Computed values

Crystal  Space group  expt.  Method  Remark  Highest phonon wavenumber at q = 0 (without LO–TO splitting) [cm^-1]
LaBi2O4I  P4/mmm, no. 123  -  DFT (r2SCAN)  without LO-TO splitting  502
BiGaWO6  P-31c, no. 163  -  DFT (r2SCAN)  has imaginary modes; without LO-TO splitting  794
ZnNi(CN)4  P42/mcm  highest zone-centre phonon = 2214 cm⁻¹ (powder, Raman spectroscopy)  DFT (r2SCAN)  without LO-TO splitting  2274
AgIn2AsS2  I-4m2, no. 119  -  r²SCAN+rVV10  without LO-TO splitting  299
LaNiSn  Pnma, no. 62  -  DFT (r2SCAN)  without LO-TO splitting  185
Cu2ZnO4  R3m, no. 160  -  DFT (r2SCAN)  without LO-TO splitting  648
RbBS2  R-3c, no. 167  -  r²SCAN+rVV10  without LO-TO splitting  947
Mn6Ni16Si7 G-phase  -  -  DFT (r2SCAN)  without LO-TO splitting  478
LaScSi  I4/mmm, no. 139  -  DFT (r2SCAN)  without LO-TO splitting  256
In2Sn2Se5  C2/m, no. 12  -  r²SCAN+rVV10  without LO-TO splitting  234
MnIn2F8  C2/m, no. 12  -  r²SCAN+U  without LO-TO splitting  571
K2PtC2  P-3m1  highest zone-centre phonon = 1840 cm⁻¹ (powder, Raman)  DFT (r2SCAN)  without LO-TO splitting  1844